SrRhH3 (Pm-3m) by r2SCAN → magnetic moment 0.00 μB per atom
Zr3P2Te (P63/mmc) by PBEsol → volume 19.7 Å³ per atom
KSrTa2O6 (P4/mmm) by r2SCAN → least plasma energy over polarisations 3.81 eV, share of sunlight that a flat surface absorbs 48 %
TlAsTe2 (R-3m) by r2SCAN with spin-orbit coupling → inversion energy by r2SCAN (negative if inverted) 0.38 eV
TaSeS (P63mc) by r2SCAN+D4 → volume 21.2 Å³ per atom
ordered Cs0.5Li0.5Cl (P4/nmm) by r2SCAN → density 3.07 g/cm³, energy above competing phases 7 meV/atom, cohesive energy 3.38 eV/atom
LiBiO2 (Pccm) by r2SCAN, averaged at 300 K → mean hole mass 0.99 mₑ
tetradymite-type Bi2Te2Se (R-3m) by r2SCAN with spin-orbit coupling → inversion energy by r2SCAN (negative if inverted) -0.19 eV
PdTe (R3m) by r2SCAN → phonon-limited resistivity at 300 K along the best direction 17.09 μΩ cm, ratio of the highest to the lowest resistivity by direction 3.68, phonon-limited resistivity at 77 K by Ziman's formula in r2SCAN 6.61 μΩ cm, rise of the phonon-limited resistivity with temperature at 300 K in r2SCAN 0.347 % per K, Drude lifetime of the electrons at 300 K in r2SCAN 10.5 fs, plasma energy in r2SCAN 3.75 eV
BaPtBr4 (I4/mcm) by HSE06 → theoretical least direct gap 2.42 eV
YbHF (P-62m) by r2SCAN → formation energy -2.31 eV per atom
LiVO3 (R3c) by r2SCAN → magnetic moment 0.00 μB per atom
Ti3O4F4 (P-4m2) by r2SCAN → density 3.68 g/cm³, cohesive energy 6.07 eV/atom
TlCa2BiTe4 (Cmmm) by HSE06 → theoretical band gap 1.03 eV
KNa2BeF5 (I4/mcm) by r2SCAN → formation energy -3.19 eV per atom
Th3Sb4 (I-43d) by PBEsol, quasi-harmonic to first order → mean linear thermal expansion at 300 K by PBEsol 8.9 10⁻⁶/K, mean linear thermal expansion from 300 to 1000 K by PBEsol 9.0 10⁻⁶/K, mean Grüneisen parameter at 300 K by PBEsol 1.64, thermal pressure coefficient at 300 K by PBEsol 2.30 MPa/K
NaTa(BO3)2 (R-3c) by HSE06, on the structure from r2SCAN, of the electrons alone, at long wavelengths → birefringence in HSE06 0.242, refractive index in HSE06 1.759
L12 ThRh3 by PBEsol → formation energy -0.68 eV per atom; vs measured: formation enthalpy -321.7 kJ/mol (cubic, 298 K)
Na2LiAu (Cmme) by r2SCAN → volume 26.0 Å³ per atom
BaSi5 (P6/mmm) by PBEsol → magnetic moment 0.00 μB per atom
Sc3AgN (Pm-3m) by r2SCAN → magnetic moment 0.23 μB per atom
YAuO2 (R-3m) by r2SCAN+rVV10 → formation energy -2.46 eV per atom
ordered Na0.5Li0.5GaS2 (I-4) by r2SCAN → volume 21.6 Å³ per atom
Pb4SeBr6 (Cm) by r2SCAN+rVV10 → volume 30.7 Å³ per atom
MnInAsSe (R3m) by r2SCAN → volume 26.9 Å³ per atom
YNi (Cmcm) by PBE → density 6.04 g/cm³, energy above competing phases -47 meV/atom, cohesive energy 4.91 eV/atom, states at Fermi level 0.80 per eV per atom
Ca(SCN)2 (Immm) by r2SCAN → volume 19.0 Å³ per atom; vs measured: Ca(SCN)2 (C2/c): volume 17.37 Å³/atom (diffraction)
8H-LiBa4Nb3O12 by HSE06 → theoretical least direct gap 4.16 eV
CsPbF3 (Amm2) by HSE06 → theoretical least direct gap 4.38 eV
titanite-type CaAlTaO5 by r2SCAN (remark: without LO-TO splitting) → highest zone-center phonon 945 cm⁻¹
NaAg2SbTe4 (P4/mmm) by r2SCAN+rVV10 → volume 26.8 Å³ per atom
KBi2VO6 (P1), non-spin-polarized by r2SCAN → density 6.47 g/cm³, cohesive energy 4.53 eV/atom